DFT results

Q: What does PBEsol give for CaSb2 (calcium diantimonide) (No. 11)?
A: The average nearest-neighbor distance at the 6-coordinate Ca site is 3.230 Å.

Q: What does PBEsol give for VHfS4 (No. 115)?
A: The ρ is 5.500 g/cm3, the mean NN distance is 2.464 Å, the cell parameter a is 4.205 Å, the lattice parameter c is 6.107 Å and the average nearest-neighbor distance at the 4-coordinate V site is 2.423 Å.

Q: What does CHGNet 0.3.0 (machine-learned potential) give for spinel CdCr2Se4 (Fd-3m) (-2% uniaxial strain along [111])?
A: The atomic volume is 22.8 Å³/atom.
Measurements on unstrained CdCr2Se4 (Fd-3m) find a volume of 22.12 Å³/atom (diffraction).

Q: What does PBE give for Ga3PAs2 (No. 44) (uniaxial strain ε = -2.25% along [001])?
A: The maximum first-shell As–neighbour separation r_max is 2.480 Å and the average transverse strain is 0.694 %.

Task: estimate the SevenNet-0 (machine-learned potential) result for K4Pd3AuPb4 (C222).
Answer: atomic volume 27.2 Å³/atom

Task: estimate the HSE06 result for InAlO3 (No. 194) (in the unit cell of ScInO3).
Answer: calculated Eg (direct) 3.045 eV

Q: What does LDA+U give for KCuH2Te2 (Pm)?
A: The reciprocal of the direction-averaged inverse hole effective mass is 0.464 m_0.

Q: What does MEAM (force field) give for Pd3Co5 (No. 12)?
A: The Voigt–Reuss–Hill shear modulus is 104.4 GPa, the isotropic Young's modulus in the Voigt–Reuss–Hill (VRH) scheme is 277.5 GPa, the ν_VRH is 0.329, the polycrystalline P-wave velocity is 6.399 km/s, the vt (polycrystal) is 3.231 km/s and the ΘD (elastic) is 461.8 K.

Task: estimate the WC result for Mg2SSe (No. 123) (uniaxial strain ε = +1.5% along [110]).
Answer: reciprocal of the direction-averaged inverse hole effective mass 0.399 m_0

Task: estimate the LDA result for Hg5Se2Te3 (No. 119).
Answer: calculated bandgap energy 0.00 eV

Task: estimate the PBEsol result for Mo3CrN4 (No. 186) (at p = 5 GPa).
Answer: cell parameter a 5.577 Å, lattice parameter c 5.502 Å, ρ 8.871 g/cm3, mean NN distance 2.058 Å and average nearest-neighbor distance at the 6-coordinate Cr site 2.076 Å

Q: What does vdW-DF-cx give for Pb3Si3N8 (No. 146) (in the unit cell of Ge3Si3N8)?
A: The electron band mass is 0.19 m_0.

Task: estimate the PBE result for GaInO3 II (biaxially strained by -1% in the (0001) plane).
Answer: calculated Eg (direct) 1.905 eV
As measured, unstrained GaInO3 (β-Ga2O3 type, C2/m) has a band gap of 3.3 eV (approximate).

Task: estimate the MACE-MPA-0 (machine-learned potential) result for MgPb2SSe2 (No. 71).
Answer: atomic volume 26.4 Å³/atom

Q: What does PBEsol give for rocksalt hafnium nitride?
A: The electronic density of states near the Fermi level (within about 0.2 eV) is 0.309 states/eV per atom and the avg. Fermi velocity vF is 10.81 10⁵ m/s.

Task: estimate the r²SCAN result for Ge3Sb2S3Te3 (No. 8) (biaxially strained by +0.75% in the (100) plane).
Answer: ΔE vs. the undeformed cell 0.529 meV atom⁻¹ and mean biaxial stress (tension positive) 0.457 GPa

Task: estimate the LDA result for CoIrSc2O6 (No. 99) (remark: doubtful: it includes the strain energy of another functional's geometry).
Answer: enthalpy of formation -2.09 eV atom⁻¹

Task: estimate the r²SCAN result for MoTiSeS (No. 156) (uniaxial strain ε = +1.5% along [11-20]).
Answer: calculated bandgap energy 0.00 eV

Task: estimate the PBE result for Mo2ZrHfN4 (No. 187) (biaxially strained by +1% in the (0001) plane).
Answer: out-of-plane strain normal to (0001) -0.542 %

Q: What does r²SCAN give for Ti2Pt2SiGe (P-4m2) (-2.4% uniaxial strain along [100])?
A: The atomic volume is 17.0 Å³/atom.

Q: What does PBE give for RuNbO4 (Cmmm) (+1.2% biaxial strain in the (001) plane)?
A: The net magnetic moment μ is 0.17 μB per atom.

Task: estimate the r²SCAN result for Rh2O3(II)-type indium(III) oxide (biaxially strained by +1% in the (001) plane).
Answer: ΔE vs. the undeformed cell 2.089 meV atom⁻¹ and mean biaxial stress (tension positive) 2.958 GPa

Task: estimate the GW (G0W0 from LDA) result for GaInN2 (No. 156) (at p = 6 GPa).
Answer: calculated bandgap energy 1.18 eV
When In0.5Ga0.5N (alloy, wurtzite, P63mc) is measured, the band gap is 1.75 eV (film, 295 K, optical absorption).

Task: estimate the PET-OMat-S (machine-learned potential) result for InGaAlSb3 (Cc).
Answer: Voigt–Reuss–Hill shear modulus 23.75 GPa, isotropic Young's modulus in the Voigt–Reuss–Hill (VRH) scheme 60.24 GPa, maximum zone-centre vibrational frequency of the computational cell 292.3 cm^-1, energy relative to the Cm ordering with 71% unlike pairs -0.943 meV atom⁻¹, ν_VRH 0.268 and theoretical Vickers hardness (Hv, empirical model) 3.586 GPa

Task: estimate the PBE0@PBE result for Al2GaN3 (No. 156).
Answer: calculated bandgap energy 4.80 eV
When Al2GaN3 (alloy, P63mc) is measured, the band gap is 4.87 eV (film, optical transmittance and reflectance).

Q: What does PBE+D3(BJ) give for WMo3Se8 (No. 25)?
A: The maximum first-shell Se–neighbour separation r_max is 2.532 Å.

Q: What does PBEsol give for CuAuRb6O2 (No. 187) (biaxially strained by +1.2% in the (0001) plane)?
A: The atomic volume is 34.1 Å³/atom.

Q: What does PBEsol give for GeSi15 (Amm2) (-2.4% biaxial strain in the (010) plane, other dimensions held)?
A: The mean biaxial stress (tension positive) is -6.010 GPa.

Q: What does vdW-DF give for Al4CuCdO8 (No. 216) (biaxially strained by +1% in the (001) plane)?
A: The calculated bandgap energy is 0.00 eV.

Task: estimate the PET-MAD-S 1.6+D3(BJ) (machine-learned potential) result for MgCdSSe (No. 156).
Answer: enthalpy of formation -1.20 eV atom⁻¹

Task: estimate the r²SCAN result for Al3B5N8 (No. 25).
Answer: electron band mass 0.66 m_0

Q: What does PET-OMat-S (machine-learned potential) give for Ca2TiCrO6 (P4/mmm) (remark: without LO-TO splitting)?
A: The highest optical phonon frequency at Γ is 779 cm^-1.